At the GGA-PBE level, Co2NiAg (space group #216) (pressurized to 10 GPa) shows a lattice parameter a of 5.784 Å, a theoretical density of 9.764 g/cm^3, a mean nearest-neighbor separation of 2.504 Å and an avg. NN distance at the Co site (8 neighbors) of 2.504 Å. At the r²SCAN level, TaSbO5 (space group #107) shows a lattice parameter a of 5.287 Å, a c lattice constant of 9.229 Å, a theoretical density of 4.926 g/cm^3, a mean nearest-neighbor separation of 1.895 Å, a smallest first-neighbour distance of antimony of 1.911 Å and a largest Sb–ligand distance in the first coordination shell of 1.915 Å. According to GGA-PBEsol, LaAl6 (space group #125) has a lattice parameter a of 5.959 Å, a c lattice constant of 7.972 Å, a theoretical density of 3.529 g/cm^3 and a mean nearest-neighbor separation of 2.677 Å. At the GGA-PBE level, CdIn2Se4 (space group #121) (pressurized to 1.5 GPa) shows a lattice parameter a of 5.813 Å, a c lattice constant of 11.86 Å, a theoretical density of 5.451 g/cm^3, a mean nearest-neighbor separation of 2.632 Å, a smallest first-neighbour distance of indium of 2.625 Å and a largest In–ligand distance in the first coordination shell of 2.625 Å. Measurements on CdIn2Se4 (tetragonal pseudocubic, P-42m) at ambient pressure find a density of 5.54 g/cm³. At the GGA-PBEsol level, YAlO3 (space group Pnma) (+1% uniaxial strain along [001]) shows a lattice parameter a of 5.313 Å, a unit-cell edge length b of 7.343 Å, a c lattice constant of 5.214 Å, a theoretical density of 5.351 g/cm^3, a mean nearest-neighbor separation of 1.973 Å and a smallest first-neighbour distance of yttrium of 2.248 Å. In the lab, YAlO3 (perovskite, Pnma) shows a = 3.68 Å (pseudocubic one-formula cell, on the paper's own axes). In the lab, unstrained YAlO3 (perovskite, Pnma) shows a density of 5.37 g/cm³ (single crystal). At the GGA-PBE level, Ba2Bi2O5 (space group #14) shows a lattice parameter a of 7.603 Å, a unit-cell edge length b of 7.558 Å, a c lattice constant of 6.366 Å, a theoretical density of 7.139 g/cm^3, a mean nearest-neighbor separation of 2.240 Å and a lattice parameter β (conventional cell) of 100.7 deg. In experiments on it, a = 7.341, b = 7.579, c = 6.072 Å (synchrotron X-ray and neutron powder diffraction, on the paper's own axes). At the GGA-PBEsol level, MnAu2 (space group #139) shows a lattice parameter a of 3.339 Å, a c lattice constant of 8.651 Å, a theoretical density of 15.46 g/cm^3, a mean nearest-neighbor separation of 2.740 Å, a smallest first-neighbour distance of gold of 2.740 Å and a largest Au–ligand distance in the first coordination shell of 2.936 Å. As measured, MnAu2 (I4/mmm) has a = 3.359, c = 8.746 Å (C11b) and a density of 15.33 g/cm³ (body-centred tetragonal, powder, Debye-Scherrer X-ray diffraction). According to GGA-PBEsol, CrFeCoZn (space group #216) has a lattice parameter a of 5.771 Å, a theoretical density of 8.022 g/cm^3 and a mean nearest-neighbor separation of 2.499 Å. According to GGA-PBEsol, CoNiSi4 (space group P4/mmm) has a lattice parameter a of 3.775 Å, a c lattice constant of 5.324 Å, a theoretical density of 5.033 g/cm^3 and a mean nearest-neighbor separation of 2.301 Å. At the GGA-PBEsol level, MnP-type NiSi shows a lattice parameter a of 5.081 Å, a unit-cell edge length b of 3.376 Å, a c lattice constant of 5.506 Å, a theoretical density of 6.103 g/cm^3, a mean nearest-neighbor separation of 2.264 Å and a smallest first-neighbour distance of nickel of 2.264 Å. Measurements on it find a = 5.15, b = 3.35, c = 5.6 Å (powder, X-ray diffraction, on the paper's own axes) and a density of 5.99 g/cm³. According to GGA-PBEsol, cubic GeSe has a lattice parameter a of 5.555 Å, a theoretical density of 5.874 g/cm^3 and a mean nearest-neighbor separation of 2.778 Å. Measurements on GeSe (Fm-3m) find a = 5.73 Å (high-temperature cubic B1). Measurements on GeSe (orthorhombic, Pnma) find a density of 5.52 g/cm³. At the GGA-PBE level, Bi-I shows a lattice parameter a of 4.585 Å, a c lattice constant of 12.14 Å, a theoretical density of 9.416 g/cm^3 and a mean nearest-neighbor separation of 3.107 Å. Experimentally, it has a = 4.546, c = 11.862 Å (trigonal) and a density of 9.8 g/cm³ (native bismuth). At the PBE+U level, CdCoCr4O8 (space group F-43m) shows a lattice parameter a of 8.626 Å. According to r²SCAN, HfNb2CN2 (space group #156) ((11-20) biaxial strain, ε = -2%) has a lattice parameter a of 3.132 Å, a c lattice constant of 7.589 Å, a theoretical density of 10.23 g/cm^3, a mean nearest-neighbor separation of 2.182 Å, a smallest first-neighbour distance of nitrogen of 2.156 Å and a largest N–ligand distance in the first coordination shell of 2.257 Å. At the GGA-PBE level, LiFeC2O6 (space group R32) shows a lattice parameter a of 4.633 Å, a c lattice constant of 16.24 Å, a theoretical density of 3.017 g/cm^3 and a mean nearest-neighbor separation of 1.469 Å. According to LDA, InGaS3 (space group #8) ((010) biaxial strain, ε = +0.75%) has a lattice parameter a of 15.65 Å, a unit-cell edge length b of 3.702 Å, a c lattice constant of 7.275 Å, a theoretical density of 4.524 g/cm^3, a mean nearest-neighbor separation of 2.383 Å and a smallest first-neighbour distance of sulfur of 2.297 Å.